At the PBEsol+D3(BJ) level, a C-for-Se substitution (site 1 of 2) in epsilon-gallium selenide (1 out of 16) shows a computed widest gap near the Fermi level of 0.519 eV and a computed gap between filled and empty levels of 0.229 eV. When undoped GaSe (2H epsilon layered hexagonal, P-6m2) is measured, the band gap is 1.96 eV (300 K, photoconductivity spectroscopy).

According to DFT-PBEsol, a neutral Te vacancy in a sheet of GaInSTe (calculated in a cell of 36 atoms) has a computed widest gap near the Fermi level of 0.712 eV and a computed gap between filled and empty levels of 0.712 eV.